First-principles data

formula	space group	functional	calculated smallest valence-to-conduction band separation at the same k-point [eV]	measured
w-BN	P6_3mc	DFT-HSE06	9.96	BN (hexagonal layered, P63/mmc): smallest direct gap = 6.36 eV (film, 300 K, photocurrent excitation spectroscopy)
spinel ZnIn2O4	Fd-3m	DFT-r2SCAN	1.93	-